DFT results

With DFT-PBE, we obtain for Ga replacing Si in WNbCSi in Pmm2 (1 in 8) (remark: doubtful: it includes the strain energy of another functional's geometry) a ΔE_sub of 0.32 eV. Calculations on the In3P2As (010) surface in Imm2 (6.3 Å film) with HSE06@PBE yield an IP of 5.39 eV. With DFT-PBE, we obtain for Sb substituting for Te in a sheet of InTeI (12.5% Sb) (remark: doubtful) a CBM depth below vacuum of 5.46 eV. With WC, we obtain for Ti2TaVSi8 (titanium tantalum vanadium silicide) in C222 an average DOS within approximately ±0.4 eV of the Fermi level of 0.314 states/eV per atom. Calculations on the (001) facet of monteponite (CdO) (4.7 Å film) with AM05 yield an IP of 4.87 eV. With DFT-PBE, we obtain for the intermetallic FeRu (110) surface in P4/mmm (3.6 Å film) (remark: doubtful) a work function φ of 4.44 eV. With DFT-PBE, we obtain for the (11-20) facet of HfMoN2 (hafnium molybdenum nitride) in P-6m2 (8.9 Å film) an average distance from each atom to its closest neighbor of 2.123 Å, a film thickness t from the outermost nuclear positions of 7.596 Å and a shortest interatomic distance d_min of 2.016 Å. With optB88-vdW, we obtain for the (11-20) surface of CdSnAs2 in R-3m (6.0 Å film) (remark: doubtful: it includes the strain energy of another functional's geometry) a surface energy γ of 0.68 J/m2. Calculations on a neutral In-on-Al antisite in AlScInLuO6 in R3 (40-atom cell) with DFT-HSE06 yield a theoretical maximum gap around the Fermi energy of 5.117 eV and a theoretical energy gap between occupied and unoccupied states of 5.117 eV. Calculations on a neutral Si vacancy (site 2 of 3) in Si3Ge3N8 in Pm (28-atom cell, from the pure elements) with PBEsol+D3(BJ) (remark: doubtful: it includes the strain energy of another functional's geometry) yield a ΔEf of 11.92 eV. Calculations on a film, in (100) orientation, of BaHCl (about 9 Å thick, with Ca for the outermost Ba) with RPBE yield an IP of 6.07 eV. Calculations on the (001) surface of orthorhombic PtSi in Pnma (14.8 Å film) with DFT-PBEsol yield an average distance from each atom to its closest neighbor of 2.409 Å, a film thickness t from the outermost nuclear positions of 13.79 Å and a shortest interatomic distance d_min of 2.364 Å. Calculations on the Ge3C (11-20) surface in P3m1 (5.4 Å film) with DFT-PBEsol yield an average distance from each atom to its closest neighbor of 2.092 Å, a film thickness t from the outermost nuclear positions of 4.739 Å and a shortest interatomic distance d_min of 1.896 Å. Calculations on Ca4SiGe in P4/mmm with DFT-PBEsol yield a length of lattice vector a of 5.031 Å, a lattice constant c of 7.107 Å, a density of 2.410 g cm⁻³, an average distance from each atom to its closest neighbor of 3.078 Å and a shortest interatomic distance d_min of 3.077 Å. With DFT-PBEsol, we obtain for the ordered Ga0.5Al0.5N (11-20) surface in P3m1 (6.3 Å film) a surface energy γ of 2.11 J/m2. Calculations on the pyrite-type PdSb2 (001) surface (6.5 Å film) with DFT-PBEsol yield a work function φ of 4.57 eV. Calculations on SnGe2Sb6S3Te9 in Cm with PET-OMat-S (machine-learned potential) (remark: doubtful: it includes the strain energy of another functional's geometry) yield an E_f of -0.15 eV atom⁻¹. Calculations on the (010) facet of MnCoP (manganese cobalt phosphide) in Pnma (3.4 Å film) with DFT-r2SCAN (remark: doubtful) yield a work function φ of 4.32 eV. With WC, we obtain for the (11-20) surface of Ga2AlN3 in P3m1 (4.8 Å film) an IP of 5.37 eV. Calculations on a neutral Y-on-Sc antisite (site 1 of 2) in YSc2InN4 (yttrium scandium indium nitride) in I-4m2 (32-atom cell, from the pure elements) with DFT-PBEsol yield a ΔEf of 0.45 eV. With DFT-PBEsol, we obtain for intermetallic Hf2Nb3 in Fmmm (remark: doubtful: it includes the strain energy of another functional's geometry) an E_f of 0.11 eV atom⁻¹. Calculations on Co in Fm-3m with DFT (LDA) yield an average DOS within approximately ±0.2 eV of the Fermi level of 1.219 states/eV per atom, an average electron speed at the Fermi level of 3.541 10⁵ m/s, a spin polarisation near the Fermi level of -66.44 % and a largest local magnetic moment (spin contribution) of 1.540 Bohr magnetons. In the lab, Co (cubic close-packed (fcc), nanocrystalline, Fm-3m) shows an ordered moment of 1.8 μB (film, 21.6 nm, for Co, 300 K, SQUID magnetometry). Calculations on a neutral Mo-on-Pt antisite in intermetallic Mo6AlPt in Pm-3 (32-atom cell) with DFT-PBEsol yield an average outward breathing displacement of the defect's nearest neighbours of -0.001 Å and a largest displacement magnitude among host-lattice atoms of 0.017 Å. Calculations on Si substituting for P (site 1 of 2) in NbP in Imm2 (under -3% of biaxial strain in the (100) plane, 1 in 18) with DFT-PBE yield a ΔE_sub of 1.60 eV.